Simulation summary

Within PBE, perovskite MnRbF3 is found to have a magnetization M of 0.00 Bohr magnetons per atom.
Within PBEsol, MoWO6 in Cmm2 (started as Cmm2 (form 1)) is found to have a unit-cell parameter a of 10.72 Å, a lattice parameter b of 10.74 Å, a c of 3.882 Å, a density ρ of 5.587 g cm⁻³, an average nearest-neighbor distance ⟨d_NN⟩ of 1.782 Å and a smallest separation between any tungsten atom and another atom of 1.796 Å.
GaSc3N4 in R-3m (-3.6% biaxial strain in the (0001) plane, other dimensions held) was studied in PBE, where its total energy per atom referenced to zero strain equals 49.67 meV per atom and its average in-plane stress (tensile positive) equals -21.57 GPa.
Ga6Co6Ho in Immm was studied in PBE, where its formation energy equals -0.33 eV atom⁻¹.
Within PBEsol, an ultrathin sheet of SnGeBi4Te8 (+2.4% biaxial strain in its plane) is found to have a CBM depth below vacuum of 4.66 eV.
W5Nb2 in C2/m (-1.5% biaxial strain in the (010) plane) was studied in PBEsol, where its maximum distance from Nb to its first-shell neighbors equals 2.775 Å and its (010) out-of-plane strain equals 1.375 %.
CdZnS2 in P3m1 was studied in r2SCAN, where its hole effective mass (harmonic mean over directions) equals 0.497 mₑ.
Within Stillinger-Weber (force field), Zn2HgCd2S5 in Cm is found to have a frequency of the lowest Γ-point optical mode (negative values denote imaginary frequencies) of 70.62 cm-1.
Within PBEsol, B1 HfC is found to have an average volume per atom of 12.2 Å³ per atom.
Co6TiSi2Ge4 in P-6m2 was studied in MACE-MPA-0 (machine-learned potential), where its bulk modulus B_0 equals 190 GPa.
Within PBEsol, SnGe3Si2N8 in Pm (+2.4% uniaxial strain along [100], other dimensions held) is found to have a uniaxial stress (tension positive) of 6.479 GPa.
Ru4HfCaGe4 in C2/m was studied in PBE, where its shortest center-to-vertex distance in the Hf coordination polyhedron equals 3.152 Å and its maximum distance from Hf to its first-shell neighbors equals 3.591 Å.
Mo3WO12 in Pm (+1.5% shear strain between [010] and [100]) was studied in LDA, where its hole effective mass (harmonic mean over directions) equals 1.696 mₑ.
In experiments on NbN (Fm-3m), the volume is 10.57 Å³/atom (diffraction). Within PBE, NbN in I4_1md is found to have an average volume per atom of 10.9 Å³ per atom.
BiNbLi2O6 in R3 (+3.6% biaxial strain in the (0001) plane, other dimensions held) was studied in PBEsol, where its average nearest-neighbor distance ⟨d_NN⟩ equals 1.992 Å, its shortest center-to-vertex distance in the Nb coordination polyhedron equals 1.853 Å and its maximum distance from Nb to its first-shell neighbors equals 1.888 Å.
PrN in Fm-3m was studied in PBE, where its magnetization M equals 0.95 Bohr magnetons per atom.
As measured, MgO (periclase, Fm-3m) has a bulk modulus of 163 GPa (adiabatic). zincblende MgO was studied in PBEsol, where its bulk modulus B_0 equals 122 GPa.
Ga2InScO6 in P-3m1 was studied in GW (G₀W₀@PBEsol), where its theoretical lowest direct band-gap energy E_dir equals 3.840 eV.
Within PBEsol, cubic perovskite CdCsF3 (on the lattice of CsHgF3) is found to have a theoretical lowest direct band-gap energy E_dir of 3.929 eV.
Cr4Mo4CN7 in P3m1 was studied in r2SCAN (remark: doubtful), where its electronic density of states near the Fermi level (within about 0.4 eV) equals 0.568 states/eV per atom.
Within SevenNet-l3i5 (machine-learned potential), SnTiPbBaO6 in Aem2 is found to have a Hill-averaged shear modulus G_H of 31.82 GPa, a Hill-averaged Young's modulus of 77.80 GPa, a Γ-point frequency of the computational cell's topmost phonon branch of 771.2 cm-1, a total energy with respect to the Imm2-ordered phase of 3.036 meV per atom, an isotropic Poisson ratio (VRH) of 0.223 and a speed of sound (longitudinal, polycrystalline) of 3.701 km s⁻¹.
Experiment gives MgSiO3 (enstatite, Pbca) a band gap of 8.8 eV (300 K, normal-incidence specular reflectance). protoenstatite (MgSiO3) was studied in PBE, where its theoretical lowest direct band-gap energy E_dir equals 4.876 eV.
In the lab, unstrained ZrN (NaCl type, Fm-3m) shows a band gap of 0 eV (a metal, no gap). B1 ZrN (+3% uniaxial strain along [111], other dimensions held) was studied in WC, where its theoretical band gap equals 0.00 eV.
Within rev-vdW-DF2, ZrSiCSn in R3m is found to have a density ρ of 5.907 g cm⁻³, an average nearest-neighbor distance ⟨d_NN⟩ of 2.225 Å, a unit-cell parameter a of 3.152 Å, a c of 24.50 Å and an average distance from the Zr site to its 7 nearest neighbors of 3.076 Å.
Within PBE, HfZn2SiO6 in R3 is found to have a hole effective mass (harmonic mean over directions) of 1.320 mₑ.
Within r2SCAN, ScYO3 in R-3 is found to have an average volume per atom of 13.1 Å³ per atom.
Experiment gives unstrained Si3N4 (P63/m) a volume of 10.42 Å³/atom (diffraction). beta-Si3N4 (+0.5% biaxial strain in the (10-10) plane) was studied in PBEsol, where its average volume per atom equals 10.6 Å³ per atom.
GaInYP3 in C2/m was studied in PBE, where its average volume per atom equals 21.0 Å³ per atom.
Within PBEsol, Na2LiSbO4 in P-6m2 (-0.5% biaxial strain in the (0001) plane) is found to have an average volume per atom of 12.9 Å³ per atom.
Ta2Al3C4 in P63/mmc (+2% biaxial strain in the (11-20) plane) was studied in r2SCAN, where its average volume per atom equals 11.5 Å³ per atom.
Measurements on Cr (Im-3m) find a volume of 11.99 Å³/atom (diffraction). Cr in Im-3m was studied in r2SCAN, where its average volume per atom equals 11.3 Å³ per atom.
Within LDA, CdMg3O4 in Pm-3m (-1% biaxial strain in the (001) plane) is found to have a theoretical band gap of 1.03 eV.